Simulation summary

| formula | symmetry | experimental value | theory | result |
|---|---|---|---|---|
| rhombohedral F3OV | R-3, No. 148 | - | r²SCAN | computed least direct gap 3.86 eV |
| monoclinic Ag2BeO4Si | Pc, No. 7 | - | HSE06 | computed least direct gap 2.82 eV |
| monoclinic ordered Sn0.5Ge0.5Te | P21/m, No. 11 | - | HSE06 | computed least direct gap 0.49 eV |
| tetragonal Mg4MnSTe4 | I-4, No. 82 | - | HSE06 | computed least direct gap 3.22 eV; computed band gap with spin-orbit coupling 3.04 eV |
| orthorhombic Cu2La2O5 | Pna21, No. 33 | - | r2SCAN+U | computed least direct gap 2.37 eV |
| rhombohedral Br2H2MgSi2 | R-3m, No. 166 | - | HSE06 | computed least direct gap 3.18 eV |
| MoSe2 | R3m | MoSe2 (P63/mmc): smallest direct gap = 1.55 eV (single crystal, 300 K, A exciton transition energy, exciton binding not added, piezoreflectance); MoSe2 (R3m): optical gap = 1.54 eV (nanostructure, 1 layer, photoluminescence); MoSe2 (hexagonal, P63/mmc): density = 6.9 g/cm³ (298 K) | HSE06+D3 | computed least direct gap 2.11 eV; computed band gap with spin-orbit coupling 1.11 eV; density 7.47 g/cm³; energy above competing phases -239 meV/atom |
| tetragonal Fe2Ga3N5 | I-4m2, No. 119 | - | HSE06 | computed least direct gap 2.54 eV; computed band gap with spin-orbit coupling 2.24 eV |
| wurtzite BeTe | P63mc | BeTe (F-43m): smallest direct gap = 4.2 eV; BeTe (zincblende, F-43m): density = 5.09 g/cm³ (calculated (X-ray) density) | HSE06 | computed least direct gap 3.55 eV; density 5.08 g/cm³ |
| Si(CN2)2 | Pn-3m | - | HSE06 | computed least direct gap 5.57 eV |
| monoclinic GeSeSnTe | P21/m, No. 11 | - | HSE06 | computed least direct gap 0.85 eV |
| kesterite-type Ag2GeSe4Zn | - | - | HSE06 | computed least direct gap 1.25 eV |
| CsMnH3 | P63/mmc | - | HSE06 | computed least direct gap 2.41 eV |
| monoclinic CaO11V4 | C2/m, No. 12 | - | HSE06 | computed least direct gap 3.50 eV |
| rhombohedral CsH2I2Rb3Se2 | R-3m, No. 166 | - | HSE06 | computed least direct gap 4.08 eV; computed band gap with spin-orbit coupling 3.92 eV |
| orthorhombic Hg2KRbSb2SeTe5 | Pmn21, No. 31 | - | r2SCANh | computed least direct gap 1.52 eV; density 5.34 g/cm³; energy above competing phases 16 meV/atom |